Simulation summary

crystal	symmetry	method	remark	calculated VBM–CBM gap [eV]	experiment
InAl₁₁Sb₁₂	Pmn2₁	r2SCAN+rVV10	-	1.03	-
cubic yttrium hydride oxide	F4̄3m	HSE06	-	4.97	YHO (fcc): optical gap = 3.6 eV (film, direct allowed transitions, approximate value)
NdZnAsO	R3̄m	HSE06	4f levels left out	1.24	NdZnAsO (P4/nmm): band gap = 1.9 eV (optical)
Y₂MgPo₄	Pnma	HSE06	-	1.59	-
CeTh₇O₁₆	R3̄m	HSE06	-	3.53	-
Ca₃BiI₃	Pmmm	r2SCAN+rVV10	-	1.33	-
CuBO₂	Fddd	r2SCAN	-	2.17	-
Sr₈Ca₈Y₇Ru₈O₄₅(BO₃)	P1	HSE06	-	2.39	-